{"compound": "Fe4N", "space_group": "No. 221", "system": "spins ferromagnetic", "method": "WC", "DOS within ~0.2 eV of EF [states/eV per atom]": 1.196, "spin polarisation in the vicinity of the Fermi level [%]": -35.45, "largest atomic spin magnetic moment [μ_B]": 2.832, "experiment": "Fe4N (Pm-3m): ordered moment = 3 μB (for Fe, corner site)"}
{"compound": "Al2Cu", "space_group": "No. 164", "system": "-1.2% biaxial strain in the (0001) plane", "method": "PBE", "volume per atom [Å³/atom]": 14.5, "experiment": "unstrained Al2Cu (I4/mcm): volume = 14.96 Å³/atom (diffraction)"}
{"compound": "MgZnO2", "space_group": "No. 8", "method": "LDA", "volume per atom [Å³/atom]": 11.6}
{"compound": "α-Ti", "space_group": "P63/mmc", "method": "PET-OMat-S (machine-learned potential)", "volume per atom [Å³/atom]": 17.3, "experiment": "volume = 17.66 Å³/atom (diffraction)"}
{"compound": "SnGeSeTe", "system": "two-dimensional crystal", "method": "HSE06@PBE", "remark": "doubtful", "E_vac − E_CBM [eV]": 3.95}
{"compound": "Sc2AlGa3N6", "space_group": "No. 8", "system": "at 1.5 GPa", "method": "HSE06", "calculated smallest direct gap [eV]": 3.176}
{"compound": "BiAlPAs", "space_group": "No. 156", "method": "PBEsol", "volume per atom [Å³/atom]": 27.3}
{"compound": "Na2Mn2PAs", "space_group": "No. 99", "system": "spins alternating (001) planes", "method": "r2SCAN", "DOS within ~0.4 eV of EF [states/eV per atom]": 0.539, "largest atomic spin magnetic moment [μ_B]": 2.284}
{"compound": "Na4CuPdF8", "space_group": "No. 2", "system": "+1.6% biaxial strain in the (100) plane, other dimensions held", "method": "HSE06", "largest atomic spin magnetic moment [μ_B]": 0.815}
{"compound": "BaSrHf2O6", "space_group": "No. 123", "system": "-2% biaxial strain in the (001) plane", "method": "PET-OMat-S+D3(BJ) (machine-learned potential)", "volume per atom [Å³/atom]": 13.8}
{"compound": "Ta2HfNbCo6Ge2", "space_group": "No. 156", "method": "MACE-MPA-0 (machine-learned potential)", "volume per atom [Å³/atom]": 13.4}
{"compound": "CaMg2Sb2", "space_group": "P-3m1", "method": "HSE06@PBE", "calculated bandgap [eV]": 1.33}